DFT results

orthorhombic Rb2LiVO4 (space group Fddd) by r2SCAN => computed minimum direct energy gap 4.37 eV
PN2H (space group P212121) by PBE => crystal density 2.48 g cm⁻³, cohesion energy 4.42 eV per atom
NiCu2 (space group Immm) by r2SCAN => bulk modulus B 186 GPa
cubic Ac2MnPoO6 (space group Fm-3m) by PBE+U => formation enthalpy -2.40 eV per atom
orthorhombic NaFeF4 (space group Cmc2_1) by HSE06 => computed minimum direct energy gap 5.21 eV
orthorhombic KCuI4 (space group Cmcm) by r2SCAN+rVV10 => formation enthalpy -0.58 eV per atom
Sr2CdUO6 (space group P21/c) by r2SCAN => formation enthalpy -2.97 eV per atom
tetragonal BaHg2F6 (space group I4/mmm) by r2SCAN => net spin moment 0.00 μB/atom
monoclinic Lu3TeS2Br3 (space group P2_1/m) by r2SCAN+D4 => crystal density 5.83 g cm⁻³, formation energy with respect to competing phases 12 meV atom⁻¹
K2BiRuO6 (space group R-3) by r2SCAN => crystal density 5.11 g cm⁻³, cohesion energy 4.05 eV per atom
cubic CsYF3 (space group Pm-3m), ISPIN = 1 by r2SCAN => computed VBM–CBM gap 0.00 eV
orthorhombic NaB2CN (space group Pmc2_1) by HSE06 => computed minimum direct energy gap 1.93 eV
MnFe2SiN4 (space group C2) by a study of an altermagnet's splitting in HSE06 (with r2SCAN's k-mesh correction) (remark: from a coarse k-mesh) => average altermagnetic spin splitting (HSE06) 0.058 eV
Li9SbAs2 (space group R-3m) by HSE06 => cell volume per atom 15.7 Å3/atom
rhombohedral Co(IO3)3 (space group R3) by HSE06 => computed minimum direct energy gap 4.18 eV, bandgap calculated with spin–orbit coupling (SOC) 3.97 eV
Ruddlesden–Popper La4Co3O10 (space group P21/c) by r2SCAN+U => maximum local magnetic moment 2.23 Bohr magnetons, saturation magnetisation μ_0M_s 0.28 T, abs((N_↑ − N_↓)/(N_↑ + N_↓)) at EF 100 %, E(lowest non-FM order) − E(FM) 112 meV per magnetic atom
cubic U4Os7Ge6 (space group Im-3m) by r2SCAN => crystal density 15.52 g cm⁻³, formation energy with respect to competing phases -110 meV atom⁻¹, cohesion energy 6.43 eV per atom, total density of states (TDOS) at EF 1.08 per eV per atom
LiLaS2 (space group P3m1) by r2SCAN => high-frequency dielectric constant ε∞ (r2SCAN) 4.63
monoclinic Sc5N3S3 (space group Cm) by r2SCAN => crystal density 3.52 g cm⁻³, formation energy with respect to competing phases 148 meV atom⁻¹, cohesion energy 5.98 eV per atom
tetragonal LiSc2TaN4 (space group I4/mmm), ISPIN = 1 by r2SCAN => cell volume per atom 10.7 Å3/atom
orthorhombic Cs2AsF5 (space group Cmcm) by HSE06 => computed minimum direct energy gap 6.60 eV
monoclinic TlZrF5 (space group P2_1/c) by r2SCAN => cell volume per atom 15.0 Å3/atom; vs expt.: volume = 15.10 Å³/atom (diffraction)
cubic HfFeRu2 (space group Fm-3m) by r2SCAN => net spin moment 1.07 μB/atom
cubic Pa3As4 (space group I-43d) by PBEsol => net spin moment 0.00 μB/atom
RhPd2Pt5 (space group I4/mmm) by PBE => net spin moment 0.00 μB/atom
orthorhombic Sr2CdP2 (space group Cmc2_1) by HSEsol => cell volume per atom 26.2 Å3/atom
Ta5N6 (space group P-62m) by r2SCAN => computed VBM–CBM gap 0.00 eV
hexagonal VTcB (space group P-62m) by a learned potential, on a structure that the potential relaxed and DFT didn't => equilibrium volume V0 from ML force field relaxation only (no DFT relaxation) 11.00 Å3/atom, formation energy from a machine-learning potential on its own relaxed structure without DFT relaxation -0.514 eV per atom, energy relative to competing phases from a machine-learning potential, on a geometry optimized with the potential but not with DFT 71 meV atom⁻¹
rhombohedral Ti2Co4HgSn (space group R-3m) by r2SCAN => maximum local magnetic moment 1.46 Bohr magnetons, saturation magnetisation μ_0M_s 0.00 T, abs((N_↑ − N_↓)/(N_↑ + N_↓)) at EF 0.0 %, E(lowest non-FM order) − E(FM) -55 meV per magnetic atom
orthorhombic LaBiS3 (space group Pnma) by HSE06+D3 => computed minimum direct energy gap 2.14 eV, crystal density 6.26 g cm⁻³, formation energy with respect to competing phases 23 meV atom⁻¹
monoclinic KLiMnO3 (space group C2/m) by r2SCAN+U => net spin moment 0.00 μB/atom
tetragonal Cs2TiI4Br2 (space group I4/mmm) by r2SCAN+rVV10 => formation enthalpy -1.47 eV per atom